How well do first-principles methods describe C10H14Cl2CoN2O2 (P-1)?

Volume
- experiment: 10.18 Å³/atom (293 K, diffraction)
- calculated, r2SCAN+rVV10: 9.59 Å³/atom